{"formula": "GaNi2Y4Ge4", "sg": "C2/m, monoclinic", "xc": "r²SCAN, from the optical spectrum", "intraband plasma frequency [eV]": 2.62}
{"formula": "Cd2OTe", "sg": "I-42d", "xc": "HSE06 with spin-orbit coupling where it matters, averaged at 300 K, over all directions", "average hole effective mass (HSE06) [mₑ]": 1.53}
{"formula": "BaBS3", "sg": "P21/c, monoclinic", "case": "(10-2) slab", "xc": "r2SCAN meta-GGA", "γ_surf [J/m^2]": 0.27}
{"formula": "InCr4S8", "sg": "F-43m", "xc": "r2SCAN meta-GGA", "density [g/cm3]": 3.77, "decomposition energy ΔE_d (compound minus competing phases) [meV atom⁻¹]": 20, "cohesive energy per atom [eV atom⁻¹]": 4.01, "N(E_F) [per eV per atom]": 0.76}
{"formula": "Sr2YTaO6", "sg": "I4/m", "measured": "Sr2YTaO6 (P21/c): optical gap 4.7 eV (at room temperature, from the onset of optical absorption), band gap 4.7 eV (powder, diffuse reflectance)", "xc": "HSE06 hybrid DFT", "calculated min. direct gap [eV]": 5.55, "calculated E_g (with SOC) [eV]": 5.42}
{"formula": "Al4CdAs4S", "sg": "Cm, monoclinic", "xc": "r2SCAN meta-GGA", "shear modulus G [GPa]": 36, "modulus of elasticity in tension [GPa]": 91}
{"formula": "W4Gd2O15", "sg": "P21/c, monoclinic", "xc": "r²SCAN+U, with HSE06's ε∞", "static k value": 8.2}
{"formula": "Cu2ZnSiTeSe3", "sg": "P1", "xc": "r²SCANh", "ΔH_f [eV atom⁻¹]": -0.47}
{"formula": "BaCdSbH", "sg": "P4/nmm", "xc": "r²SCAN+rVV10", "atomic volume [A^3/atom]": 25.0}
{"formula": "Be3ZnTe4", "sg": "P-43m, cubic", "case": "(331) slab", "xc": "r2SCAN meta-GGA", "γ_surf [J/m^2]": 0.53}
{"formula": "BaMo2O4(PO4)2", "sg": "P21/c", "xc": "r2SCAN meta-GGA", "shear modulus G [GPa]": 38, "modulus of elasticity in tension [GPa]": 95}
{"formula": "GaMnCuSe3", "sg": "Cm, monoclinic", "xc": "r2SCAN meta-GGA", "density [g/cm3]": 5.15, "decomposition energy ΔE_d (compound minus competing phases) [meV atom⁻¹]": 22, "cohesive energy per atom [eV atom⁻¹]": 3.60}